First-principles data

| Crystal | Space group | Case | measured | Theory | Remark | Result |
|---|---|---|---|---|---|---|
| Sc2AlGaSb4 | P4/mmm, no. 123 | - | - | DFT (PBE) | - | density of states within about 0.2 eV of the Fermi level 0.511 states/eV per atom |
| Hg4CdTe5 | Imm2 | - | Hg0.8Cd0.2Te (alloy, F-43m): highest zone-centre phonon 154.2 cm⁻¹ (film, 30 K, far-infrared reflectivity) | Stillinger-Weber (force field) | without LO-TO splitting | highest zone-center phonon 192 cm⁻¹ |
| MgZn3Te4 | Cm, no. 8 | - | - | DFT (PBE) | - | density 4.927 g/cm³; mean distance to the nearest neighbour 2.694 Å; lattice constant a 16.43 Å; lattice constant b 4.418 Å; lattice constant c 7.664 Å; β of the conventional cell 117.7 ° |
| Ti4WC2N3 | R3m, no. 160 | - | - | PET-MAD-S 1.6 (machine-learned potential) | - | formation energy -1.31 eV per atom |
| Sn2Te2SeS | Pm | - | - | PW91 | - | density of states within about 0.2 eV of the Fermi level 0.366 states/eV per atom |
| Tl4Ga4S3Se5 | P3m1, no. 156 | +2% biaxial strain in the (0001) plane, other dimensions held | - | PBE+D3(BJ) | - | energy relative to the unstrained cell 5.111 meV/atom; mean in-plane stress, positive in tension 1.609 GPa |
| MgCdF4 | Cmmm, no. 65 | +3% biaxial strain in the (010) plane | - | PET-OMAD-S (machine-learned potential) | without LO-TO splitting | highest zone-center phonon 461 cm⁻¹ |
| InTe | R3m, no. 160 | +1.2% biaxial strain in the (0001) plane | - | PBE+D3(BJ) | - | strain normal to the (0001) plane -0.948 % |
| InAlO3 | R-3c, no. 167 | - | - | DFT (PBE) | - | hole mass (harmonic mean over directions) 1.766 m_e |
| AgLaO2 | R-3m | - | - | DFT (PBEsol) | - | density 6.120 g/cm³; mean distance to the nearest neighbour 2.115 Å; lattice constant a 3.796 Å; lattice constant c 18.19 Å; mean distance from the La site to its 6 nearest neighbours 2.415 Å |
| cubic SnTe | - | - | volume 31.11 Å³/atom (diffraction) | WC | - | volume 31.6 Å³ per atom |
| LuBiAl2O6 | P4/mmm, no. 123 | at 2.5 GPa | - | HSE06@PBE | - | calculated smallest direct gap 4.608 eV |